Computed values

We ran GW (G0W0@r²SCAN) on Ag2SiSTe2 (Cmc2_1) and found that its calculated band gap E_g is 1.41 eV.
We ran PET-MAD-S 1.6 (machine-learned potential) on BaAgS2 (Cmcm) and found that its cell volume per atom is 26.6 A^3/atom.
When Ti2MoCo (P4/mmm) is calculated with PBEsol, the electronic DOS in a window of about ±0.4 eV centered on the Fermi energy is 0.916 states/eV per atom, the spin polarisation of the electronic states near the Fermi level is -1.68 % and the highest spin magnetic moment among all atomic sites is 0.453 Bohr magnetons.
When IrRhGe2 (Pmc2_1) (1:1 superlattice) is calculated with PET-MAD-S 1.6 (machine-learned potential), the compression modulus is 151 GPa.
We ran PBEsol on Fe2Co4ZnSi (P4/mmm) (1 + 1 superlattice) and found that its mass density is 8.445 g/cm^3, its average nearest-neighbor distance ⟨d_NN⟩ is 2.400 angstrom, its a-axis lattice constant is 3.933 angstrom, its c-axis lattice parameter is 5.603 angstrom, its average bond length from Zn to its 8 closest atoms is 2.444 angstrom and its average bond length from Si to its 8 closest atoms is 2.386 angstrom.
When Zn4SSe3 (I-42m) is calculated with PBEsol, the electron effective mass is 0.11 m₀.
When ScN (scandium nitride) (P4_2/mnm) is calculated with r2SCAN, the cell volume per atom is 14.9 A^3/atom. In experiments on ScN (Fm-3m), the volume is 10.94 Å³/atom (diffraction).
We ran PET-OMat-S (machine-learned potential) on La2Ni4InPb (P2/m) (2:2 superlattice) and found that its compression modulus is 73 GPa.
When Ni2CuAl3 (Cmmm) is calculated with SevenNet-0 (machine-learned potential), the cell volume per atom is 12.5 A^3/atom.
When EuCaMgPAs (Cmc2_1) is calculated with HSE06, the magnetic moment is 1.40 μB/atom.
We ran r2SCAN on TaAs2 (C2/m) and found that its mass density is 10.12 g/cm^3, its average nearest-neighbor distance ⟨d_NN⟩ is 2.602 angstrom, its a-axis lattice constant is 9.368 angstrom, its lattice parameter b is 3.422 angstrom, its c-axis lattice parameter is 7.801 angstrom and its interaxial angle β in the conventional cell is 119.8 deg. In the lab, TaAs2 (C2/m) shows a density of 10.34 g/cm³ (NbAs2 type, X-ray density, X-ray diffraction) and a = 9.338, b = 3.385, c = 7.757 Å (monoclinic NbAs2-type, single crystal, 300 K, single-crystal X-ray diffraction, on the paper's own axes).
We ran PET-MAD-S 1.6 (machine-learned potential) on RuGe (Pm-3m) and found that its cell volume per atom is 13.6 A^3/atom.
When LaAg2Al2 (I4/mmm) is calculated with PET-OMat-S (machine-learned potential), the cell volume per atom is 21.7 A^3/atom.
When Cd4MgHgSe4Te2 (Pmm2) (1 + 1 superlattice) is calculated with PBEsol (remark: doubtful: the gap is so narrow that the bands may be inverted), the hole effective mass m_h* harmonically averaged over directions is 0.139 m₀.
We ran PBEsol on CdTeSe2 (C2/m) and found that its formation enthalpy is -0.21 eV per atom.
We ran r²SCAN+SOC on Eu2Ir3Pt (R-3m) and found that its magnetic moment is 2.15 μB/atom.
When fluorite-type CuAl2 (Fm-3m) is calculated with HSE12s, the electronic DOS in a window of about ±0.4 eV centered on the Fermi energy is 0.239 states/eV per atom.
We ran r2SCAN on Cs2HfF4Br2 (C2/m) and found that its average bond length from Cs to its 4 closest atoms is 3.052 angstrom.
When HfPdNiGa (F-43m) is calculated with PBEsol, the cell volume per atom is 14.8 A^3/atom.
We ran r2SCAN on Na2TiAlTe4 (P-3m1) (1:1 superlattice) and found that its magnetic moment is 0.12 μB/atom.
We ran TM on Cu3In (Pmmn) and found that its electronic DOS in a window of about ±0.4 eV centered on the Fermi energy is 0.320 states/eV per atom.
When GeSe2 (germanium diselenide) (I-42d) is calculated with r²SCAN+D3(BJ), the strong-absorption edge at α = 10 × 10⁴ cm⁻¹ is 2.499 eV, the 589 nm reflectivity is 27.24 %, the refractive index n (λ = 589 nm) is 3.183, the 589 nm extinction coefficient is 0.002, the refractive index n (λ = 193 nm) is 1.977 and the 193 nm extinction coefficient is 1.849. In experiments on GeSe2 (phase not stated), the refractive index is 2.65 (at 589 nm, least principal value).
We ran PBEsol on Cs2Cd2SbBi (P4mm) and found that its cell volume per atom is 36.4 A^3/atom.
We ran PET-OMat-S (machine-learned potential) on TaIrRhZn (I-4m2) and found that its elastic modulus C44 is 113.5 GPa, its Voigt-Reuss-Hill Poisson ratio ν_VRH is 0.333, its polycrystalline P-wave velocity is 4.791 km s⁻¹, its S-wave velocity of the polycrystalline material is 2.399 km s⁻¹ and its θ_D^el is 324.8 K.